Calculated properties

- WRu₃Al₂ (#123), -1% biaxial strain in the (100) plane: HSE06 calculated bandgap energy 0.00 eV
- MgZn₄S₂Se₃ (#160): vdW-DF3-opt1 calculated bandgap energy 1.37 eV
- InGa2AlAs4 (R3m): LDA (VWN) calculated bandgap energy 0.00 eV
- chalcopyrite AgInTe₂, -2.4% biaxial strain in the (100) plane, other dimensions held: evGW0@r²SCAN calculated bandgap energy 1.03 eV [measured: unstrained AgInTe2 (I-42d): band gap = 0.96 eV]
- LaNbO₄ (#88), +1.5% uniaxial strain along [001]: HISS+SOC calculated bandgap energy 6.59 eV [measured: unstrained LaNbO4 (monoclinic fergusonite, C2/c): band gap = 4.35 eV (powder, UV-vis diffuse reflectance)]
- Li₂SiS₃ (#36), at 6 GPa: evGW0@PBEsol calculated bandgap energy 4.88 eV
- Ba2Hg (I4/mmm): r²SCAN+SOC calculated bandgap energy 0.00 eV
- Sc₂SbSe (#123), on the lattice of Sc2AsSe: PBEsol calculated bandgap energy 0.00 eV
- PdIrGe (P63mc): HSE06 calculated bandgap energy 0.00 eV
- Al₃GaO₄ (#1), +2.4% uniaxial strain along [001]: HSE12 calculated bandgap energy 3.61 eV
- In₆GaP₄As₃ (#160): HSE06 calculated bandgap energy 0.78 eV
- InGa₃N₄ (#160): evGW@r²SCAN calculated bandgap energy 1.84 eV [measured: InGa3N4 (alloy, P63mc): band gap = 2.55 eV (film, 105 nm, 295 K, optical transmission)]
- CoIn₄ (#221): SCAN calculated bandgap energy 0.00 eV
- Cd₃Zn₃SeTe₅ (#156), at 1.5 GPa: LDA (remark: doubtful: the gap is so narrow that the bands may be crossed or inverted) calculated bandgap energy 0.14 eV
- Sr3VAsO8 (R3m): rev-vdW-DF2 calculated bandgap energy 3.73 eV
- Mg3SnS4 (P4/mmm): HSE12s calculated bandgap energy 0.00 eV
- Zr3Te2 (I4/mmm): HSE06+D3(BJ) calculated bandgap energy 0.00 eV
- GaZn5 (P-3m1): PBEsol calculated bandgap energy 0.00 eV
- Sc₂Au₂CdCu (#139): BEEF-vdW calculated bandgap energy 0.00 eV
- Pb₂Sn₂SeTe₃ (#160), -0.5% biaxial strain in the (0001) plane: PBEsol0 calculated bandgap energy 1.01 eV
- MgAg₂SnSe₄ (#111), -1.5% uniaxial strain along [001]: MGGAC calculated bandgap energy 0.88 eV
- Y₄Ge₂N (#139): HISS calculated bandgap energy 0.00 eV
- Ag₂SnGeBr₆ (#146): DD-r²SCANH calculated bandgap energy 4.51 eV
- Sc₃PtZn₃Si₂ (#189): r2SCAN calculated bandgap energy 0.00 eV